Calculations on ε-Ag₃Sn(100) surface (12.2 Å film) with PBE+D3(BJ) yield an average DOS within approximately ±0.2 eV of the Fermi level of 0.288 states/eV per atom. With MACE-MPA-0 (machine-learned potential), we obtain for Sr4Pt3AuAs4 (space group P63/mmc) a VRH shear modulus G of 33.85 GPa, a Hill-averaged Young's modulus of 87.67 GPa, an elastic stiffness constant C11 of 148.6 GPa, an elastic stiffness constant C12 of 77.86 GPa, an elastic stiffness constant C13 of 33.41 GPa and an elastic stiffness constant C33 of 92.08 GPa. Calculations on Na₂SrGeS₄ (space group I-42m) with DFT (PBEsol) (remark: doubtful: the cell is unstable against strain in DFT) yield an elastic stiffness constant C11 of 66.38 GPa, an elastic stiffness constant C12 of 12.88 GPa, an elastic stiffness constant C13 of 19.03 GPa, an elastic stiffness constant C33 of 60.76 GPa and an elastic stiffness constant C44 of 9.79 GPa. With HSEsol, we obtain for Zn₂SeTe(11-20) surface (space group P3m1) (10.3 Å film) an electron affinity χ of 3.40 eV. Calculations on magnesium metagermanate (MgGeO₃) (space group C2/m) with HSE06 hybrid DFT yield a calculated band gap Eg of 4.55 eV. In the lab, MgGeO3 (Pbca) shows an optical gap of 5.68 eV (polycrystal, 295 K, diffuse reflectance). With r2SCAN meta-GGA, we obtain for Hf₂ZrCN₂ (space group Imm2) a lattice parameter a of 3.238 angstrom, a lattice constant b of 4.575 angstrom and a unit cell dimension c of 9.734 angstrom. Calculations on an atomically thin sheet of GeBiSbTe₄ (space group R3m) (1 layer) with optB86b-vdW yield an electron affinity χ of 4.27 eV. With PW91, we obtain for As substituting for O (site 2 of 3) in TiSi3O8 (space group Immm) (1 in 24) a calculated largest gap near EF of 0.613 eV and a calculated E_gap (HOMO-LUMO) of 0.105 eV. With MACE-MPA-0+D3(BJ) (machine-learned potential), we obtain for Li₂TaNbO₆ (space group R3) a Debye temperature from elastic constants of 535.5 K. With r2SCAN meta-GGA, we obtain for perovskite potassium trifluoronickelate (space group Pm-3m) a lattice parameter a of 4.007 angstrom, a ρ of 3.995 g/cc, a mean NN distance of 2.169 angstrom and a mean separation ⟨d⟩ between nickel and its 6 closest neighbors of 2.003 angstrom. In the lab, it shows a = 4.001 Å (cubic perovskite, 78 K) and a density of 3.99 g/cm³ (perovskite). With DFT-LDA, we obtain for Nᵢ (q = 0) in NbW₂C₂N (space group P3m1) (24-atom cell) a largest atomic shift in the host crystal of 0.494 angstrom. With DFT (PBE), we obtain for the (10-10) surface of dichromium carbide (Cr₂C) (space group P-3m1) (9.7 Å film) (remark: doubtful: it includes the strain energy of another functional's geometry) a γ_surf of 3.12 J m-2. With DFT (PBE), we obtain for MoCrB₂(110) surface (space group I4₁md) (5.4 Å film) (remark: doubtful) a workfunction of 4.82 eV. With PBE+D3(BJ), we obtain for In₂AlPAs₂(010) surface (space group Cm) (6.2 Å film) a calculated direct gap Eg,dir of 0.917 eV. Calculations on the (100) surface of TiCuAl2 (space group Pmn21) (6.2 Å film) with DFT-LDA yield a workfunction of 4.57 eV. With PET-OMat-S (machine-learned potential), we obtain for Ta₄MoWC₂N₄ (space group Cm) a VRH shear modulus G of 226.1 GPa, a Hill-averaged Young's modulus of 557.7 GPa, a maximum zone-centre phonon frequency ω_max of the modelled cell of 678.6 cm⁻¹ and a ΔE_mix vs. Amm2 Ta₂WCN₂ and Amm2 Ta₂MoCN₂ of -1.704 meV/atom. Calculations on the (110) surface of RuAl2 (space group I4/mmm) (13.3 Å film) with DFT (PBE) (remark: doubtful: it includes the strain energy of another functional's geometry) yield a γ_surf of 1.71 J m-2. With PBE+SOC, we obtain for the (100) surface of matlockite (PbFCl) (4.1 Å film) an IP of 7.18 eV. With r2SCAN meta-GGA, we obtain for Sb_Al (q = 0) (next to 1 As and 3 Sb) in Al₃AsSb₂ (space group Cm) (30-atom cell, from the pure elements) (remark: doubtful: it includes the strain energy of another functional's geometry) a defect formation energy of 2.29 eV. With r2SCAN meta-GGA, we obtain for a neutral F vacancy in CaCrF4 (space group I4/mcm) (24-atom cell, from the pure elements) a defect formation energy of 6.10 eV. With DFT-LDA, we obtain for a neutral B vacancy (site 1 of 2) in CrFeB4 (space group P-6m2) (24-atom cell) (remark: doubtful) a total spin magnetic moment of the cell of 1.936 μB. Calculations on an atomically thin sheet of 3R-indium(II) selenide (2 layers) with PBE0@PBE yield an electron affinity χ of 4.10 eV. Experiment gives InSe (layered, R3m) an electron affinity of 4.45 eV (few layers). Calculations on CoPdSi₂(100) surface (space group P2₁) (4.6 Å film) with DFT (PBE) (remark: doubtful: it includes the strain energy of another functional's geometry) yield a γ_surf of 0.88 J m-2. With DFT-LDA, we obtain for Cuᵢ (q = 0) in SiGe (space group P-3m1) (36-atom cell, Si-rich) (remark: doubtful: it includes the strain energy of another functional's geometry) a defect formation energy of 1.05 eV.